Calculated properties

Crystal & Space group & Case & Method & Result & experiment \\
\hline
1T-tantalum disulfide & P-3m1 & freestanding sheet, 3 layers & PBE+D3(BJ) & workfunction 5.09 eV & TaS2 (P-3m1): work function 5.2 eV \\
BaAg2SnSe4 & I222 & (010) facet, 7.4 Å film & AM05 & CBM depth below vacuum 3.72 eV & - \\
KSb2 & C2/m & - & rSCAN & computed minimum vertical band gap 0.898 eV & - \\
4H-tin disulfide & - & - & PBE+D3(BJ) & lattice constant a 3.663 Å; cell parameter along the c axis 11.62 Å; mass density 4.498 g/cm³; mean nearest-neighbor separation 2.579 Å; average interlayer distance d 5.809 Å & a = 3.645 Å (4H); SnS2 (α): density 4.5 g/cm³ \\
TiMoN2 & P-6m2 & (11-20) surface, 7.1 Å film & PBEsol & workfunction 4.08 eV & - \\
tetragonal hafnia & - & (101) facet, 11.7 Å film & HSE06@PBE & computed minimum vertical band gap 6.187 eV & bulk HfO2 (phase not stated): smallest direct gap 5.9 eV \\
Zr2AlC MAX phase & P6_3/mmc & (11-20) facet, 6.6 Å film & PBEsol & mean nearest-neighbor separation 2.290 Å; z_max − z_min of the slab's atomic positions 4.861 Å; shortest interatomic distance 2.134 Å & - \\
trigonal tellurium & P3_121 & (0001) facet, 6.0 Å film & PBE & valence band maximum below the vacuum level 5.61 eV & Te (P3121): ionisation energy 4.9 eV (photoemission threshold) \\